Computed values

According to rev-vdW-DF2, CaSn2ZnSe4 (space group P4mm) (at 1 GPa) has a unit-cell edge length a of 5.091 Å, a lattice parameter c of 7.765 Å, a mass density of 5.435 g/cm3, a mean nearest-neighbour distance of 2.741 Å, a shortest bond length from Ca to its first coordination sphere of 2.965 Å and a longest Ca–neighbour distance in the first coordination sphere of 2.965 Å.
According to PBE, Mg6ZnO7 (space group C2/m) has a calculated VBM–CBM gap of 3.79 eV.
According to r²SCAN, Rb2Fe3Ge5O14 (space group P-1) has a calculated band gap on the k-point mesh, which may exceed the true gap (0 if below 0.1 eV) of 0.00 eV.
According to PBEsol, Ga4P2SbAs (space group Cm) (-1.2% biaxial strain in the (001) plane) has a unit-cell edge length a of 14.67 Å, a cell length b of 3.944 Å, a lattice parameter c of 6.930 Å, a mass density of 4.998 g/cm3, a mean nearest-neighbour distance of 2.397 Å and a shortest bond length from P to its first coordination sphere of 2.340 Å.
According to r²SCAN, MoTa2VO8 (space group Cm) (+0.5% biaxial strain in the (001) plane) has a D(E) averaged from about 0.4 eV below to about 0.4 eV above E_F of 0.193 states/eV per atom, a spin polarization near E_F of -3.76 % and a max. atomic spin moment m_s of 1.631 μ_B.
According to PBEsol, ZnS (space group P6422) has a mean atomic volume of 17.4 A^3/atom. In experiments on ZnS (P63mc), the volume is 19.81 Å³/atom (diffraction).
At the PBEsol level, CoRh2O4 (space group Fd-3m) (+1% biaxial strain in the (001) plane) (remark: doubtful: the gap is so narrow that the bands may be inverted) shows a reciprocal of the direction-averaged inverse hole effective mass of 1.149 m₀.
According to LDA+U, SrTi2B2O7 (space group R32) has a max. atomic spin moment m_s of 0.947 μ_B.
According to PBEsol, a sheet of Pb2CrWTe6 has an E_vac − E_F of 4.82 eV.
At the HSE06@PBE level, Hf2SnSiO8 (space group I-4m2) (+2% biaxial strain in the (100) plane, other dimensions held) shows a calculated minimum direct energy gap of 4.676 eV.
At the r²SCAN level, Ti (space group Fm-3m) shows a D(E) averaged from about 0.2 eV below to about 0.2 eV above E_F of 1.570 states/eV per atom, an avg. Fermi velocity v_F of 3.471 10⁵ m/s, a G_VRH of 39.72 GPa, a VRH-averaged elastic modulus E of 106.6 GPa, a C11 of 136.3 GPa and a C12 of 100.2 GPa. Measurements on Ti (P63/mmc) find a shear modulus of 45 GPa (polycrystal, 298 K, commercial purity, grade 1, typical, torsion) and a Young's modulus of 110 GPa (approximate).
At the WC level, Y2GeSiO7 (space group Cm) (+2% biaxial strain in the (001) plane) shows a calculated VBM–CBM gap of 4.30 eV.
According to r²SCAN, Ru (space group Fm-3m) has a mean atomic volume of 13.6 A^3/atom. Experiment gives Ru (P63/mmc) a volume of 13.55 Å³/atom (diffraction).
At the PBEsol level, V2O3 (space group R-3m) (+0.8% biaxial strain in the (0001) plane) shows a strain perpendicular to the (0001) plane of -1.887 %.
According to TPSS, ScAl3O6 (space group P-3m1) (at 8 GPa) has an electron effective mass of 1.84 m₀.
According to HSE06@PBE, rhombohedral KNbO3 (space group R3m) has a calculated minimum direct energy gap of 4.827 eV.